Simulation summary

Compound & Symmetry & System & Theory & Remark & Total magnetic moment per atom [μB per atom] & observed \\
\hline
VOCl & #59 & atomically thin sheet, 2-layer-thick film & RPBE & - & 0.7 & - \\
MnPS₃ & - & atomically thin sheet & r2SCAN meta-GGA & not the ground state & 1.0 & - \\
hcp Ni & P63/mmc & (10-10) surface, 4.2 Å film & DFT (PBEsol) & - & 0.7 & - \\
NbVO₄ & #119 & (100) surface, 3.9 Å thin film & DFT (PBE) & - & 0.3 & - \\
ilmenite-type TiNiO₃ & - & - & optB88-vdW+U & not the ground state & 0.4 & saturation moment per atom 0.446 μB (in a saturating field, 1.5 K, pulsed-field magnetisation) \\
Ce₂TeI₂ & #166 & atomically thin sheet, layer count 1 & DFT-LDA & - & 0.6 & - \\
MnSb & #194 & (112̄0) surface, 4.0 Å thin film & DFT (PBEsol) & - & 1.4 & - \\
Ga₂NiS₄ & #164 & atomically thin sheet, layer count 1 & PBE+D2 & not the ground state & 0.0 & - \\
FeCo & - & (010)-oriented film, approximately 8 Å thick, {110} in cubic notation, with ruthenium replacing the outermost iron & optB86b-vdW & - & 1.7 & - \\
HfTiCrN₃ & #44 & (010) surface, 8.6 Å thin film & r2SCAN+rVV10 & - & 0.4 & - \\
RuAlBi₂O₆ & #148 & - & DFT (PBEsol) & - & 0.1 & - \\
MnP & #62 & (100) surface, 7.7 Å thin film & DFT (PBEsol) & - & 0.8 & - \\
NiPd & #12 & (001) surface, 13.0 Å thin film & DFT (PBEsol) & - & 0.5 & - \\
RuTiO₄ & #65 & (010) surface, 13.3 Å thin film & DFT (PBE) & - & 0.2 & - \\
NiCoRu & #156 & (112̄0) surface, 6.5 Å thin film & DFT (PBEsol) & - & 0.8 & - \\
CrCoSi₂ & #4 & (100) surface, 4.6 Å thin film & DFT (PBE) & - & 0.8 & - \\
VTaAs2Br2 & - & sheet & HSE06 hybrid DFT & - & 0.3 & - \\
AlCuCo & #216 & (110) surface, 3.9 Å thin film & DFT-LDA & - & 0.2 & - \\
Fe3Co2 & Fmmm & (010) surface, 5.9 Å film & r2SCAN meta-GGA & - & 2.4 & - \\
Cu₂NiCo & #47 & (110) surface, 8.1 Å thin film & DFT-LDA & - & 0.5 & - \\
Au₂NiPd & #123 & (110) surface, 8.3 Å thin film & RPBE & - & 0.2 & - \\
B20 MnSi & P213 & - & DFT (PBE) & - & 0.5 & saturation moment per atom 0.2 μB (B20, spontaneous moment per Mn; helimagnetic in zero field) \\
Co₅Ir & #65 & (010) surface, 10.5 Å thin film & DFT (PBEsol) & - & 1.4 & - \\
CoNi2Sn2S2 & C2/m & - & r2SCAN meta-GGA & - & 0.2 & - \\